DFT results

antiferroelectric NaCN, (001) surface plane, t_film = 14.6 Å; HISS; computed band gap 6.96 eV
orthorhombic Ta6WMo5 (Immm, orthorhombic), (001) surface plane, t_film = 6.8 Å; DFT (r2SCAN); computed band gap 0.00 eV
orthorhombic In2Al2NAs3 (Amm2, orthorhombic); DFT (PBEsol); computed band gap 0.00 eV
AgCu3, (110) film, about 8 Å thick ({100} on the underlying cubic axes), with In for the outermost Ag; HSE03; computed band gap 0.00 eV
Ca2CdAsSb (Cmc21), (100) surface, 4.4 Å film; hybrid DFT (HSE06); computed band gap 0.84 eV
Hf3Zn2 (P4/mmm), (110) surface, 9.1 Å film; hybrid DFT (HSE06); computed band gap 0.00 eV
rhombohedral La3Au3As2PH3 (R3, rhombohedral); DFT (r2SCAN); computed band gap 0.63 eV
YbTl3, (111) film, about 8 Å thick, with Pt for the outermost Tl; DFT (r2SCAN) (remark: 4f levels left out); computed band gap 0.00 eV
trigonal HgGeSe (P3m1, trigonal), (11-20) surface plane, t_film = 7.9 Å; hybrid DFT (HSE06); computed band gap 1.14 eV
RhAsTe (P213); vdW-DF-cx; computed band gap 0.56 eV
rhombohedral TiTe2 (R-3m, rhombohedral), isolated sheet, 2-layer-thick film; HSE06+D3(BJ); computed band gap 0.00 eV [observed: bulk TiTe2 (P-3m1): band gap = 0 eV (metallic, no gap)]
Hf2Se, (0001) film, about 12 Å thick; HSEsol; computed band gap 0.00 eV